orthorhombic AlB3N4 (Imm2), external pressure of 2 GPa | PBEsol+D3 | calculated VBM–CBM gap 2.94 eV
Cd3Zn3C2Te2 (Cmm2) | DFT (PBE) | calculated VBM–CBM gap 0.00 eV
trigonal ordered MoS0.25Se1.75 (P3m1), +1.6% (0001) biaxial strain, out-of-plane dimension fixed | HSE06@PBE | calculated VBM–CBM gap 0.99 eV
HfSTe, atomically thin sheet | hybrid DFT (HSE06) | calculated VBM–CBM gap 0.17 eV
hexagonal LaZn3Si2 (P6/mmm), initial space group P63/m | DFT (PBE) | calculated VBM–CBM gap 0.00 eV
NdS (Fm-3m), -2.4% uniaxial strain along [001] | DFT (PBE) | calculated VBM–CBM gap 0.00 eV [lab value: unstrained NdS (NaCl type, Fm-3m): band gap = 0 eV (a metal, no gap)]
hexagonal Th5Sb3 (P6_3/mcm), external pressure of 4 GPa | r²SCAN+D3(BJ)-ATM | calculated VBM–CBM gap 0.00 eV
tetragonal SrAg2Si2 (I4/mmm), (001)-plane biaxial strain: +2% | RPBE | calculated VBM–CBM gap 0.00 eV
hexagonal NbWS2Se2 (P-6m2), uniaxial strain ε = +3% along [0001] | DFT (LDA) | calculated VBM–CBM gap 0.00 eV
monoclinic K2N2O3S3 (Pm) | HSE06@PBE | calculated VBM–CBM gap 2.09 eV
cubic Ba2BiTaO6 | DFT (PBE) | calculated VBM–CBM gap 2.75 eV [lab value: Ba2BiTaO6 (R-3): band gap = 3.2 eV (film, 40 nm, optical absorption)]
NaBiS2 (R-3m) | GW (G0W0@PBE) | calculated VBM–CBM gap 2.15 eV [lab value: NaBiS2 (alloy, Fm-3m): band gap = 1.4 eV (nanostructure, optical absorption)]
orthorhombic ordered W0.75Mo0.25Se2 (Pmm2), +2% (010) biaxial strain, out-of-plane dimension fixed | PBE+D3(BJ) | calculated VBM–CBM gap 0.80 eV
rhombohedral ordered NaTa0.5Nb0.5O3 (R3) | DFT (PBE) | calculated VBM–CBM gap 4.28 eV
rhombohedral Ta2Nb2MoC5 (R-3m), +3% (0001) biaxial strain, out-of-plane dimension fixed | DFT (PBE) | calculated VBM–CBM gap 0.00 eV
SrPbPBr, sheet, on the lattice of SrPbPI | PBE0@PBE | calculated VBM–CBM gap 2.43 eV
HfZrSi3Ge (Cm) | DFT (PBEsol) | calculated VBM–CBM gap 0.00 eV
tetragonal Ca2BiTaO6 (I4/m) | HSE06@PBE | calculated VBM–CBM gap 3.62 eV
trigonal ordered Mg0.5Zn0.5O (P3m1), (0001)-plane biaxial strain: -3% | GW (G0W0@PBE) | calculated VBM–CBM gap 3.60 eV [lab value: Mg0.5Zn0.5O (alloy, P63mc): band gap = 4.5 eV (film)]
tetragonal GaNO4 (I-4) | HSE06@PBE | calculated VBM–CBM gap 6.34 eV
tetragonal ordered AlP0.5As0.5 (P-4m2), shear strain of +3% between the [001] and [110] directions | hybrid DFT (HSE06) | calculated VBM–CBM gap 2.11 eV
trigonal ZrW5N6 (P-31m), +1% [1-100] uniaxial strain, lateral dimensions fixed | PW91 | calculated VBM–CBM gap 0.00 eV
monoclinic Ge2Sb2Se2Te3 (Cm) | hybrid DFT (HSE06) | calculated VBM–CBM gap 0.00 eV
rhombohedral Pb2SnTiO6 (R3m) | DFT (r2SCAN) | calculated VBM–CBM gap 2.98 eV
Ti6GaAlC2 (P4/mmm) | DFT (PBE) | calculated VBM–CBM gap 0.00 eV
α-elemental boron (R-3m), uniaxial strain ε = -3% along [1-100] | PBE0@PBE | calculated VBM–CBM gap 2.32 eV [lab value: unstrained B (phase not stated): band gap = 1.6 eV (298 K, indirect)]
Cd2ZnSeTe2 (Imm2), +2.25% shear strain between [010] and [001] | HSE06@PBE | calculated VBM–CBM gap 1.49 eV
InScN2 (P-4m2), +1% biaxial strain in the (001) plane | GW (G0W0@PBE) | calculated VBM–CBM gap 2.10 eV
cubic ordered Mg0.5Zn0.5In2O4 (F-43m) | HSE06@PBE | calculated VBM–CBM gap 3.14 eV
tetragonal Ba3ZrSn2O9 (P4/mmm), uniaxial strain ε = +1% along [001] | HSE06@PBE | calculated VBM–CBM gap 3.00 eV
orthorhombic ordered In0.4Ga0.4Al0.2As (Imm2), ordered Imm2 structure with 40% unlike-atom pairs | HSE06@PBE | calculated VBM–CBM gap 0.93 eV
cubic perovskite barium metatitanate, uniaxial strain ε = -1% along [001] | hybrid DFT (HSE06) | calculated VBM–CBM gap 3.20 eV [lab value: unstrained BaTiO3 (Pm-3m): band gap = 3.41 eV (thermal gap from high-temperature equilibrium conductivity (above 600 C), conductivity minimum vs PO2)]